Sc8Pt4Cu2ZnCd [P2/m]
functional: HISS
electronic density of states near the Fermi level (within about 0.4 eV): 0.427 states/eV per atom

orthorhombic TaMoRuCo4Rh [Amm2], under uniaxial strain of -1.5% in the [100] direction
functional: r2SCAN meta-GGA
atomic volume: 12.3 Å³ per atom

cubic Mn2OsSi [F-43m]
functional: OFR2
total magnetic moment per atom: 0.50 μB per atom

monoclinic Bi7O5F11 [C2]
functional: HSE06 hybrid DFT
calculated band gap Eg: 5.25 eV
experiment: band gap 4.05 eV (UV-vis diffuse reflectance)

trigonal Ca6SO2Br6 [P-31m], at the lattice parameters of Ca6SO2Cl6
functional: rVV10
CBM effective mass: 0.69 m₀

hexagonal ZnTe [P63mc]
functional: PET-MAD-S 1.6 (machine-learned potential)
GH: 24.05 GPa
aggregate Young's modulus Y (VRH): 61.62 GPa
C11: 81.39 GPa
C12: 33.19 GPa
C13: 24.53 GPa
C33: 95.07 GPa
experiment: ZnTe (F-43m): shear modulus 23.5 GPa, Young's modulus 61.1 GPa

tetragonal VPd2Ge [I4/mmm]
functional: PET-OMat-S (machine-learned potential)
remark: not the ground state
E_f: -0.28 eV per atom

hexagonal Ti4MgSiC2 [P-6m2]
functional: DFT (PBEsol)
remark: without LO-TO splitting
maximum zone-center phonon frequency (no LO-TO splitting): 649 cm-1

NaAgIn2Se4 [C2]
functional: DFT (PBEsol)
atomic volume: 28.7 Å³ per atom

cubic CrNi3S4 [P-43m]
functional: HSEsol
calculated band gap Eg: 0.00 eV

tetragonal SbSO [I4/mmm]
functional: DFT (PBEsol)
electronic density of states near the Fermi level (within about 0.2 eV): 0.100 states/eV per atom

trigonal ordered BaIn1.5Ga0.5O4 [P3]
functional: HSE06+BSE
refractive index at 589 nm including excitonic effects: 2.133

rhombohedral Zr4NbCN4 [R3m]
functional: MACE-MPA-0 (machine-learned potential)
lowest Γ-point phonon frequency excluding acoustic modes (imaginary reported as negative): 77.59 cm-1

CrIrTe [Cmcm], at 2 GPa
functional: rVV10
calculated band gap Eg: 0.00 eV

orthorhombic YCrFeCoC [Pmmm], ε_biax = -4.5% in the (001) plane
functional: DFT (PBEsol)
first-shell C bond distance (max.): 2.034 Å
out-of-plane strain normal to (001): 2.497 %

Ge5Se6 [R-3m], on the lattice of Ge5Te6
functional: rev-vdW-DF2
electronic density of states near the Fermi level (within about 0.4 eV): 0.489 states/eV per atom